Simulation summary

[DFT (r2SCAN)] NaLaS2 (sodium lanthanum sulfide) in I4_1/amd: calculated density = 3.67 g cm⁻³, atomization energy per atom = 4.86 eV per atom
[hybrid DFT (HSE06)] tetragonal sodium thioantimonate in P-42_1c: theoretical band gap = 3.12 eV
[r2SCAN+U] Ge2MoO6 in P4_2/mnm: calculated density = 6.19 g cm⁻³
[DFT (r2SCAN)] Na2BaSi2O6 in P2_1: volume = 14.1 Å^3/atom [observed: volume = 14.02 Å³/atom (diffraction)]
[r2SCAN+U] Rb2Mn3F6 in R-3m: volume = 29.5 Å^3/atom
[DFT (r2SCAN)] Ac2CuNiO6 in Fm-3m: calculated density = 9.41 g cm⁻³, signed distance to the hull of all other phases (positive above) = -7 meV/atom, atomization energy per atom = 5.65 eV per atom, Fermi-level density of states = 0.13 per eV per atom
[DFT (r2SCAN)] double perovskite Ca2NiReO6: formation energy from the elements = -2.34 eV per atom
[r2SCAN+rVV10] RbGd3O4F2 in P2_1/m: volume = 15.9 Å^3/atom
[DFT (r2SCAN)] NbNi2Zn in Fm-3m: bulk elastic modulus = 196 GPa
[DFT-PBE] Ta2WOs in P4_2/mmc: calculated density = 18.28 g cm⁻³, signed distance to the hull of all other phases (positive above) = 65 meV/atom, atomization energy per atom = 8.50 eV per atom, Fermi-level density of states = 0.50 per eV per atom
[DFT-PBE] LaWOs3B4 in Pc: calculated density = 12.99 g cm⁻³, signed distance to the hull of all other phases (positive above) = 54 meV/atom, atomization energy per atom = 7.33 eV per atom, Fermi-level density of states = 0.40 per eV per atom
[DFT (r2SCAN)] Mg4Co5Si3 in Amm2: volume = 13.2 Å^3/atom